Task: estimate the r2SCAN+rVV10 result for ZrRuBr₆ (zirconium ruthenium bromide) (P31m, #157).
Answer: mass density 4.858 g cm⁻³, average nearest-neighbor distance 2.553 Å, lattice parameter a 6.601 Å, c-axis lattice parameter 6.084 Å and average Br-site bond length (2 nearest neighbors) 2.591 Å

Task: estimate the MS2 result for Ga₂Al₂PSbAs₂ (Fmm2, #42).
Answer: heat of formation -0.41 eV/atom

Q: What does r2SCAN give for LuScAsTe (R3m)?
A: The ρab (phonon-limited, 300 K) is 32.92 micro-ohm cm, the phonon contribution to the c-axis resistivity at 300 K is 167.0 micro-ohm cm, the electron-phonon coupling parameter is 0.337 and the electronic mean free path at T = 300 K is 5.053 nm.

Q: What does r2SCAN give for Al5P4As (I-4)?
A: The frequency of the lowest Γ-point optical mode (negative values denote imaginary frequencies) is 148.6 1/cm, the average lattice thermal conductivity at 300 K is 49.04 W/(m·K), the κ_lat ⊥ c at 300 K is 49.31 W/(m·K), the c-axis phonon thermal conductivity κph at T = 300 K is 48.49 W/(m·K) and the directionally averaged lattice thermal conductivity at 300 K without isotope scattering is 49.04 W/(m·K).

Task: estimate the r2SCAN result for MgIn₂SeSTe₂ (P1, #1).
Answer: ε(0) 9.6

Q: What does PET-OMAD-S (machine-learned potential) give for AlB₄N₅ (I4̄, #82)?
A: The single-crystal elastic constant C44 is 314.6 GPa, the VRH Poisson's ratio is 0.186, the Vickers hardness predicted by an empirical model is 38.33 GPa, the polycrystalline longitudinal sound velocity is 13.73 km/s, the polycrystalline shear wave velocity is 8.528 km/s and the Debye temperature derived from elastic moduli is 1487 K.

Task: estimate the r2SCAN result for ZnY₂O₄ (zinc yttrium oxide) (Cmcm, #63) (remark: without LO-TO splitting).
Answer: top zone-centre optical mode 576 1/cm

Q: What does r2SCAN give for Zn₃HgSSeTe₂ (Cm, #8)?
A: The calculated VBM–CBM gap is 0.83 eV.

Task: estimate the LDA result for Zr₃Ti₃Ge₂As (P6̄2m, #189) (+1% biaxial strain in the (0001) plane).
Answer: calculated VBM–CBM gap 0.00 eV

Q: What does r2SCAN+D3(BJ) give for NaLiSc₂Te₄ (sodium lithium scandium telluride) (I4̄, #82)?
A: The frequency of the lowest Γ-point optical mode (negative values denote imaginary frequencies) is 38.88 1/cm, the mean electronic dielectric constant ε∞ is 5.126, the orientationally averaged refractive index in the long-wavelength limit is 2.264 and the signed birefringence (nε − nω) is 0.038.

Q: What does r2SCAN give for K5AuBi2 (R-3m)?
A: The conduction-band effective mass is 0.17 m₀.

Task: estimate the DD-RSH-CAM result for CaIrO3-type MgGeO₃ (-1% biaxial strain in the (010) plane).
Answer: calculated VBM–CBM gap 6.72 eV
Measurements on unstrained MgGeO3 (Pbca) find an optical gap of 5.68 eV (polycrystal, 295 K, diffuse reflectance).

Q: What does optPBE-vdW give for AlB₂N₃ (Imm2, #44) (-0.5% uniaxial strain along [010])?
A: The E_strained − E_unstrained is 0.353 meV/atom and the axial stress under uniaxial loading (tensile positive) is -2.854 GPa.

Q: What does PBEsol give for intermetallic HfAu₄Al₃ (P4/mmm, #123)?
A: The bulk modulus B0 is 145 GPa.

Task: estimate the r2SCAN result for T-YNbO₄.
Answer: lattice parameter a 5.199 Å, c-axis lattice parameter 10.98 Å, mass density 5.502 g cm⁻³, average nearest-neighbor distance 1.952 Å and average distance d_avg from Nb to the 4 nearest atoms 1.874 Å
Experimentally, it has a = 5.16, c = 10.91 Å (scheelite) and a density of 5.7 g/cm³ (fergusonite, tetragonal, natural mineral).

Q: What does GW (G0W0@HSE06) give for ScAlN₂ (scandium aluminum nitride) (P4̄m2, #115) (+2% biaxial strain in the (001) plane, other dimensions held)?
A: The calculated minimum vertical band gap is 4.682 eV.

Q: What does SevenNet-l3i5 (machine-learned potential) give for intermetallic Nb₂V₃Fe (R3̄m, #166) (-3% biaxial strain in the (0001) plane)?
A: The V/N is 14.3 Å³/atom.

Task: estimate the vdW-DF-cx result for ScAl₃N₄ (scandium aluminum nitride) (Amm2, #38).
Answer: calculated minimum vertical band gap 3.148 eV

Task: estimate the r2SCAN result for CaIn₂PbIBr₅ (P1, #1).
Answer: average distance d_avg from I to the 4 nearest atoms 3.344 Å

Q: What does PET-MAD-S 1.6 (machine-learned potential) give for AlBN2 (R3m) (at 3 GPa)?
A: The V/N is 8.1 Å³/atom.

Q: What does PET-OMat-S (machine-learned potential) give for Ni2CuSn (P63/mmc)?
A: The heat of formation is -0.01 eV/atom.

Task: estimate the PBEsol result for SrIrGe₂ (strontium iridium germanide) (R3̄m, #166).
Answer: Debye temperature derived from elastic moduli 240.7 K

Task: estimate the MS-PBEl result for intermetallic Sr₂RuGa (R3m, #160).
Answer: V/N 33.4 Å³/atom

Task: estimate the mBEEF result for FeRhSi2 (P4/mmm).
Answer: heat of formation -0.46 eV/atom